InGaAlP3 (space group Cm) by PBE -> cell volume per atom 22.6 Å³ per atom
hexagonal molybdenum (space group P63/mmc) by PBE -> average DOS within approximately ±0.2 eV of the Fermi level 1.320 states/eV per atom, mean carrier speed at the Fermi energy 5.088 10⁵ m/s
tetragonal titanium nickel silicide (TiNiSi2) (space group P4/mmm) by LAK -> cell volume per atom 12.8 Å³ per atom
tetragonal W-Cu-Al compound W2CuAl5 (space group P4/mmm), +1.6% biaxial strain in the (110) plane by PET-MAD-S 1.6 (machine-learned potential) -> strain energy 8.557 meV/atom, ⟨σ∥⟩ (tension positive) 5.843 GPa
orthorhombic LaScO3 (space group Pnma) by r2SCAN -> cell volume per atom 13.3 Å³ per atom; vs experiment: volume 13.31 Å³/atom (diffraction)
monoclinic ordered Hg0.5Zn0.5S (space group Cm) by Stillinger-Weber (force field) -> shear modulus (VRH average) 24.53 GPa, Hill Young's modulus EH 66.61 GPa
tetragonal yttrium orthoniobate (space group I-4m2) by PBEsol -> directionally averaged hole effective mass (harmonic mean) 2.791 mₑ
tetragonal CuGeP2 (space group I-42d) by PBE -> cell volume per atom 19.3 Å³ per atom
Ba2OI2 (space group Cmmm), -2% uniaxial strain along [010] by PBE -> longest Ba bond length in the first coordination shell 2.621 Å, ⟨ε⊥⟩ 0.550 %
chalcopyrite cadmium germanium diarsenide by r2SCAN -> softest optical mode frequency at q = 0 (negative if unstable) 46.63 cm⁻¹
monoclinic Sn2Ge3Pb3 (space group Pm) by LDA -> cell volume per atom 32.0 Å³ per atom
defect chalcopyrite zinc gallium sulfide by MACE-MPA-0 (machine-learned potential) -> cell volume per atom 21.8 Å³ per atom